{"formula": "Al3BN3P", "sg": "P3m1, trigonal", "xc": "PBEsol+D3", "V/N [Å^3/atom]": 10.9}
{"formula": "Co5Al4Pb", "sg": "P4/mmm, tetragonal", "xc": "DFT-PBEsol", "V/N [Å^3/atom]": 12.3}
{"formula": "BaLaAgS2Se", "sg": "Cmcm, orthorhombic", "xc": "DFT-r2SCAN", "V/N [Å^3/atom]": 27.9}
{"formula": "Pd3Ag", "sg": "C2/m, monoclinic", "xc": "PET-OMAD-S (machine-learned potential)", "V/N [Å^3/atom]": 15.0}
{"formula": "CsCaP", "sg": "P4/nmm, tetragonal", "xc": "DFT-r2SCAN", "V/N [Å^3/atom]": 34.9}
{"formula": "Ba2AlNbO6", "sg": "Fm-3m, cubic", "xc": "DFT-HSE06", "V/N [Å^3/atom]": 12.6}
{"formula": "ordered Sn0.125Ge0.625Si0.25", "sg": "Cmm2, orthorhombic", "xc": "PET-OMAD-S (machine-learned potential)", "V/N [Å^3/atom]": 23.3}
{"formula": "Ag3Ge", "sg": "Pm-3m", "xc": "vdW-DF3-opt2", "V/N [Å^3/atom]": 17.4}
{"formula": "Li2PbBr4", "sg": "C2/m, monoclinic", "xc": "DFT-PBEsol", "V/N [Å^3/atom]": 29.2}
{"formula": "Fe3PdO", "sg": "Pm-3m, cubic", "xc": "SCAN", "V/N [Å^3/atom]": 11.7}
{"formula": "Nb2Ru", "sg": "Fmmm, orthorhombic", "xc": "DFT-r2SCAN", "V/N [Å^3/atom]": 16.5}
{"formula": "Ga5N2As3", "sg": "R3m", "case": "at 6 GPa", "xc": "MACE-MPA-0 (machine-learned potential)", "V/N [Å^3/atom]": 17.4}
{"formula": "InSiTe3", "sg": "P-31m, trigonal", "xc": "HSE06+D3(BJ)", "V/N [Å^3/atom]": 29.0}
{"formula": "InAl2N3", "sg": "I-4m2, tetragonal", "case": "-3% uniaxial strain along [110]", "xc": "DFT-PBEsol", "V/N [Å^3/atom]": 11.9}
{"formula": "SrMgSe2", "sg": "R-3m", "case": "+1% biaxial strain in the (0001) plane", "xc": "DFT-r2SCAN", "V/N [Å^3/atom]": 25.7}
{"formula": "HfSnS3Se", "sg": "Pm, monoclinic", "xc": "rVV10", "V/N [Å^3/atom]": 24.3}
{"formula": "Be2CuGaTe4", "sg": "I-42m", "xc": "DFT-PBEsol", "V/N [Å^3/atom]": 24.4}
{"formula": "CoPdNi4", "sg": "Cmmm", "case": "+1.5% biaxial strain in the (001) plane", "xc": "DFT-HSE06", "remark": "doubtful: it relaxed to a cell whose proportions differ from the given one's by over 8%", "V/N [Å^3/atom]": 12.5}
{"formula": "MgSiF6", "sg": "Fm-3m, cubic", "xc": "optB88-vdW", "V/N [Å^3/atom]": 12.7}
{"formula": "stannite Cu2CdSiTe4", "sg": "I-42m", "case": "+1% biaxial strain in the (001) plane", "xc": "DFT-r2SCAN", "V/N [Å^3/atom]": 28.2}
{"formula": "Ca4N2ClI", "sg": "R-3m, rhombohedral", "xc": "mBEEF", "V/N [Å^3/atom]": 21.5}
{"formula": "Ti3S", "sg": "R-3c, rhombohedral", "xc": "MS1", "V/N [Å^3/atom]": 17.1}
{"formula": "LiCa4Al3N6", "sg": "Im-3m, cubic", "xc": "SCAN+rVV10", "V/N [Å^3/atom]": 15.8}
{"formula": "Ga2AlAsSb2", "sg": "I-4m2, tetragonal", "case": "-2% uniaxial strain along [110]", "xc": "DFT (LDA)", "V/N [Å^3/atom]": 20.8}
{"formula": "Hg3GeS4", "sg": "P1, triclinic", "xc": "HSE06+D3(BJ)", "V/N [Å^3/atom]": 22.8}
{"formula": "RhPtZnIn", "sg": "Pmmm, orthorhombic", "xc": "BLYP", "V/N [Å^3/atom]": 16.9}
{"formula": "Cs2AgYCl6", "sg": "Fm-3m, cubic", "xc": "PET-OMat-S (machine-learned potential)", "V/N [Å^3/atom]": 31.9}
{"formula": "SrCuO2", "sg": "Cmmm, orthorhombic", "xc": "MACE-MPA-0 (machine-learned potential)", "V/N [Å^3/atom]": 13.6}
{"formula": "PbZrO3", "sg": "Imma", "xc": "MACE-MPA-0 (machine-learned potential)", "V/N [Å^3/atom]": 14.6, "observed": "PbZrO3 (Pbam): volume 14.27 Å³/atom (100 K, diffraction)"}
{"formula": "Na2BaSnCl6", "sg": "R3, rhombohedral", "xc": "PET-OMAD-S (machine-learned potential)", "V/N [Å^3/atom]": 28.6}
{"formula": "Nb3Ru", "sg": "Fm-3m, cubic", "xc": "WC", "V/N [Å^3/atom]": 16.3}
{"formula": "vacancy-ordered double perovskite Rb2PtCl6", "sg": "Fm-3m, cubic", "xc": "SOGGA11", "V/N [Å^3/atom]": 37.0, "observed": "volume 26.81 Å³/atom (diffraction)"}